How well do first-principles methods describe β-CsSb (P21/c)?

### Volume
| source | value | notes |
|---|---|---|
| r²SCAN+rVV10 | 45.38 Å³/atom | calculated |
| expt. | 45.71 Å³/atom | diffraction |